Computed values

- RbLiCrO<sub>4</sub> (P31c), F-on-O substitution (F<sub>O</sub>) (5-fold site), 4.17% F substitution: DD-RSH-CAM (remark: doubtful) calculated widest band gap in the vicinity of the Fermi level 6.441 eV
- Ca2Ru3O8 (P1), N substituting for O (site 7 of 8), 1 in 16: DFT-HSE06 (remark: doubtful) calculated widest band gap in the vicinity of the Fermi level 1.607 eV, calculated energy of the lowest unoccupied state relative to the highest occupied state 1.607 eV, total spin moment m<sub>s</sub> of the cell 3 μB, highest spin magnetic moment among all atomic sites 1.507 μB
- Lu<sub>2</sub>ScAlO<sub>6</sub> (C2/m): DFT-HSE06 calculated widest band gap in the vicinity of the Fermi level 5.542 eV, calculated energy of the lowest unoccupied state relative to the highest occupied state 5.542 eV
- delafossite AgInO2 (R-3m), Si substituting for Ag, 1 in 7: BLYP calculated widest band gap in the vicinity of the Fermi level 0.318 eV, calculated energy of the lowest unoccupied state relative to the highest occupied state 0.000 eV [experimental value: AgInO2 (R-3m): optical gap = 2.1 eV (from a Tauc plot, at an unstated temperature, by diffuse reflectance, on a powder)]
- CdZnSi<sub>2</sub>P<sub>4</sub> (I-4): DD-RSH-CAM calculated widest band gap in the vicinity of the Fermi level 2.158 eV, calculated energy of the lowest unoccupied state relative to the highest occupied state 2.158 eV
- Zn4B6O13 (I-43m), Cu substituting for Zn, 1 in 8: DFT-HSE06 calculated widest band gap in the vicinity of the Fermi level 2.687 eV, calculated energy of the lowest unoccupied state relative to the highest occupied state 2.421 eV, total spin moment m<sub>s</sub> of the cell 1 μB, highest spin magnetic moment among all atomic sites 0.799 μB [experimental value: undoped Zn4B6O13 (I-43m): band gap = 5.8 eV]
- CuCNS (P6<sub>3</sub>mc), Ta-on-Cu substitution (Ta<sub>Cu</sub>), site fraction 1/8: DFT-HSE06 (remark: doubtful: the step to a band edge, which was taken from another method's bands, may not hold here) calculated widest band gap in the vicinity of the Fermi level 0.306 eV, calculated energy of the lowest unoccupied state relative to the highest occupied state 0.306 eV [experimental value: undoped CuCNS (P63mc): band gap = 3.6 eV]
- zinc oxide (P3m1), Cd-on-Zn substitution (Cd<sub>Zn</sub>) (site 4 of 5), site fraction 1/15: DFT (LDA) calculated widest band gap in the vicinity of the Fermi level 0.731 eV, calculated energy of the lowest unoccupied state relative to the highest occupied state 0.731 eV [experimental value: undoped ZnO (adamantine, P63mc): band gap = 3.3 eV (300 K)]